First-principles data

Task: estimate the SOGGA result for a (110) slab of CaBi2O4 in C2/m (13.3 Å film).
Answer: ionization potential (IP) 5.53 eV

Q: What does HSE give for the (010) surface of Gd2OS2 in P21/c (10.4 Å film)?
A: The magnetic moment is 2.80 Bohr magnetons per atom.

Task: estimate the HSE result for an iron atom occupying a zinc lattice site (Fe_Zn) (site 3 of 4) in MgZn2O3 in Amm2 (1 in 8) (remark: doubtful).
Answer: theoretical max. energy gap near EF 1.140 eV
Experimentally, MgZn2O3 (alloy, P63mc) has a band gap of 3.99 eV (film, optical transmission).

Q: What does SCAN+rVV10 give for a neutral vanadium vacancy (Vac_V) (site 1 of 2) in V2NbTa2C5 in R3m (40-atom cell)?
A: The density of states within about 0.4 eV of the Fermi energy is 0.357 states/eV per atom.

Q: What does TM give for Mg4La2IrRh in Amm2?
A: The density of states within about 0.2 eV of the Fermi energy is 0.697 states/eV per atom.

Q: What does r²SCAN give for a neutral Mg vacancy (site 4 of 4) in Mg4CdTe5 in Cm (30-atom cell, from the pure elements) (remark: doubtful: a missing or small moment may come from starting with too little spin, or none)?
A: The formation enthalpy is 4.43 eV.

Task: estimate the r²SCAN result for Ruddlesden–Popper Cs2PbCl2I2.
Answer: volume per atom 44.5 Å3/atom

Q: What does HSE give for a (010) thin film of Cs2Se (about 10 Å thick)?
A: The theoretical direct gap Eg,dir is 2.493 eV.

Task: estimate the LDA result for Ba2CaFeO6 in Fm-3m.
Answer: theoretical bandgap 0.00 eV

Q: What does r²SCAN give for a (110) slab of TaMn in Pm-3m (12.8 Å film)?
A: The mean distance to the closest neighbouring atom is 2.587 Å, the vertical distance between the film's topmost and bottommost nuclei is 10.76 Å and the minimum nearest-neighbour distance is 2.502 Å.

Q: What does HSE give for the (11-20) surface of Nb2Ru in P-3m1 (9.0 Å film)?
A: The theoretical bandgap is 0.00 eV.

Q: What does GGA-PBEsol give for K4Na2PBi in Amm2?
A: The volume per atom is 34.2 Å3/atom.